Heusler TiCu₂Al, -1% biaxial strain in the (110) plane / HISS / volume per atom 13.2 A^3/atom [expt.: unstrained TiCu2Al (Fm-3m): volume 13.66 Å³/atom (diffraction)]
In2BiSbS6 in Pmn21, +0.75% biaxial strain in the (100) plane / DFT (r2SCAN) / volume per atom 24.9 A^3/atom
Sr₂LaNi in P4mm, no. 99 / vdW-DF-cx / volume per atom 32.3 A^3/atom
ScAlSi in P6̄2m, no. 189 / PET-OMAD-S (machine-learned potential) / volume per atom 16.8 A^3/atom
MgHg2Se3 in P63mc / PET-MAD-S 1.6 (machine-learned potential) / volume per atom 28.7 A^3/atom
hexagonal perovskite barium nickelate, -3% uniaxial strain along [0001] / DFT-LDA / volume per atom 12.2 A^3/atom [expt.: unstrained BaNiO3 (P63/mmc): volume 13.20 Å³/atom (diffraction)]
Ti3Rh2CoAl3 in P-62m / DFT (PBEsol) / volume per atom 14.3 A^3/atom
IrNiCu in I4mm, no. 107, at 7.5 GPa / DFT-LDA / volume per atom 11.4 A^3/atom
MgCdZn2Se2S2 in C2 / hybrid DFT (HSE06) / volume per atom 23.6 A^3/atom
Fe₆CoNi₂Pd₃ in C2/m, no. 12 / PET-OMat-S (machine-learned potential) / volume per atom 12.6 A^3/atom
PtSiS₃ in C2/m, no. 12 / r2SCAN+rVV10 / volume per atom 20.9 A^3/atom
ordered BeTe₀.₇₅Se₀.₂₅ in Amm2, no. 38, +2% biaxial strain in the (010) plane / HISS / volume per atom 22.4 A^3/atom
sodium monouranate in I4/mmm, no. 139 / MACE-MPA-0 (machine-learned potential) / volume per atom 16.3 A^3/atom [expt.: Na2UO4 (Pccn): volume 14.49 Å³/atom (diffraction)]
Al₅N₂As₃ in R3m, no. 160 / optB88-vdW / volume per atom 17.8 A^3/atom
Hf₃Si₂ in P4/mbm, no. 127, -2% biaxial strain in the (110) plane / hybrid DFT (HSE06) / volume per atom 17.6 A^3/atom
InSn₂ in C2/m, no. 12 / DFT (PBEsol) / volume per atom 26.3 A^3/atom